Simulation summary

| crystal | symmetry | case | functional | remark | result | lab value |
|---|---|---|---|---|---|---|
| MoN<sub>4</sub>NbTi<sub>2</sub> | R3m | - | TPSS | doubtful: it includes the strain energy of another functional's geometry | formation energy -1.2 eV/atom | - |
| CaS<sub>4</sub>Sr | P4/nbm | - | HSE | - | volume 22 Å³/atom | - |
| CdO<sub>2</sub>Sr<sub>2</sub>Te<sub>2</sub>Zn | P3m1 | - | HSEsol | - | bulk modulus 52 GPa | - |
| Cd<sub>2</sub>Hg<sub>2</sub>S<sub>2</sub>SeTe | Cm | R3m order | GGA-PBEsol | - | volume 28 Å³/atom | - |
| NbTa<sub>8</sub>V<sub>5</sub> | Pm | - | r²SCAN | - | lattice constant a 6.955 Å; lattice constant b 4.542 Å; lattice constant c 7.870 Å; density 12.95 g/cm³; mean distance to the nearest neighbour 2.693 Å; β of the conventional cell 112.2 ° | - |
| Rh<sub>2</sub>YZn<sub>3</sub> | P6/mmm | - | GGA-PBEsol | - | density of states within about 0.2 eV of the Fermi level 0.599 states/eV per atom; shear modulus (Hill average) 51.03 GPa; Young's modulus (Hill average) 135.9 GPa; elastic constant C11 178.3 GPa; elastic constant C12 98.66 GPa; elastic constant C13 106.1 GPa | - |
| AlRhZr | P-62m | - | DFT-LDA | doubtful: it includes the strain energy of another functional's geometry | formation energy -0.9 eV/atom | - |
| Al<sub>2</sub>As<sub>7</sub>Ga<sub>5</sub>InSb | Pm | - | GGA-PBEsol | - | theoretical band gap 0.0 eV | - |
| FeNi<sub>5</sub>PdPt | P4/mmm | - | EAM (force field) | - | bulk modulus 166 GPa | - |
| Al<sub>3</sub>Au<sub>2</sub>GaMn<sub>2</sub>Rh<sub>4</sub>Ti<sub>4</sub> | Fmm2 | +3% uniaxial strain along [010], other dimensions held | HSEsol | - | theoretical band gap 0.0 eV | - |
| thiourea (CH<sub>4</sub>N<sub>2</sub>S) | Pnma | at 1.5 GPa | rVV10 | without LO-TO splitting | highest zone-center phonon 3419 cm-1 | CH4N2S (Pnma) at ambient pressure: highest zone-centre phonon 3377 cm⁻¹ (powder, FTIR transmission) |
| Co<sub>4</sub>Ni<sub>5</sub>Pt | Amm2 | - | r²SCAN | - | density of states within about 0.2 eV of the Fermi level 0.787 states/eV per atom; spin polarisation near the Fermi level -63.39 %; largest spin moment on one atom 2.018 μB | - |